Computed values

r²SCAN+rVV10 gives CsNiCl3 in P63/mmc a cell volume per atom of 25.7 Å³ per atom. Measurements on it find a volume of 25.93 Å³/atom (100 K, diffraction).